First-principles data

Formula; Space group; Case; Method; Result; experiment
SrLaNiO4; Cmmm; -; r²SCAN; net spin moment 0.0 Bohr magnetons per atom; -
barium zirconium selenide; Pnma; -; r2SCAN+rVV10; ΔHf -1.9 eV/atom; -
CrVSiO5; C2/c; -; r2SCAN+U; computed direct band gap 1.80 eV; -
molybdenum mononitride; Pnma; -; GGA-PBEsol; "theoretical density 9.30 g/cm^3; DOS at EF 0.43 per eV per atom"; MoN (hexagonal): density 9.18 g/cm³ (theoretical density)
CeGdNi₂; Amm2; -; r²SCAN; bulk modulus K 67 GPa; -
ordered Mg₀.₅Zn₀.₅S; Pmc2₁; -; G0W0 with the Wannier-Mott model (from r2SCAN); energy of the lowest-lying direct excitonic state at the G₀W₀+BSE level 4.36 eV; -
GdIr2; P63/mmc; -; r²SCAN; bulk modulus K 210 GPa; -
KTl2BSe3; P21/m; gap: HSE06, wavelength: 589, thickness: 500; r2SCAN with independent particles and HSE06's gap; "polarization anisotropy of the absorption onset 0.56 eV; α(589 nm) 0.53 per μm; theoretical maximum solar cell efficiency for a film 500 nm thick 16.3 %; electronic contribution to the relative permittivity at the independent-particle level 6.73"; -
ordered K₀.₅Na₀.₅MnO₂; P2₁; -; r2SCAN+U+rVV10; "maximum local magnetic moment 3.32 μB; magnetisation μ0M 0.00 T; FM stabilisation energy against the most favourable competing order -42 meV per magnetic atom"; -
IrSiAs; Pmn2₁; -; r2SCAN+rVV10; ΔHf -0.5 eV/atom; -
NaAg2BiF6; P21/c; -; r²SCAN; volume 15 Å3/atom; -
NaCuSe; P4/nmm; -; HSE; computed energy gap 1.2 eV; -
Rb₂MgPdF₆; I4/mmm; -; r2SCAN+rVV10; ΔHf -2.8 eV/atom; -
LaCrC2; P4/nmm; -; r²SCAN; ΔHf 0.0 eV/atom; -
Sr₅Cr₅O₁₄; R3̄m; -; r2SCAN+U; "theoretical density 5.07 g/cm^3; E_hull (compound itself excluded from the hull) 19 meV atom⁻¹; DOS at EF 0.39 per eV per atom"; -
Li₄Fe₅MoO₁₀; C2; -; r2SCAN+U; net spin moment 0.6 Bohr magnetons per atom; -
TlHgCl₃; Pnma; -; HSE; computed direct band gap 3.76 eV; band gap 2.74 eV (single crystal, 292 K, optical absorption edge)
NaNi₂BeAs; I4/mmm; -; r2SCAN+rVV10; "maximum local magnetic moment 0.27 μB; magnetisation μ0M 0.00 T; abs((N_↑ − N_↓)/(N_↑ + N_↓)) at EF 0.0 %; FM stabilisation energy against the most favourable competing order -4 meV per magnetic atom"; -
thallium tetrathiophosphate; C2/m; -; r2SCAN+rVV10; "theoretical density 6.21 g/cm^3; E_hull (compound itself excluded from the hull) 14 meV atom⁻¹; cohesive energy 3.36 eV/atom"; Tl3PS4 (K3PS4 type, Pnma): density 6.04 g/cm³ (X-ray density, X-ray diffraction)
SmBiPo; P4/nmm; -; r2SCAN+rVV10; ΔHf -1.1 eV/atom; -
Rb₂NiAs₂; Cmcm; -; HSE06 with spin-orbit coupling; computed energy gap 1.6 eV; -
ZnAl2C2; R-3m; -; r²SCAN; net spin moment 0.0 Bohr magnetons per atom; -
Li₂ThSe₃; R3; -; rev-vdW-DF2; ΔHf -1.5 eV/atom; -
PbFe₂F₆; Fddd; -; PBE+U; "maximum local magnetic moment 3.46 μB; magnetisation μ0M 0.00 T; FM stabilisation energy against the most favourable competing order -1 meV per magnetic atom"; -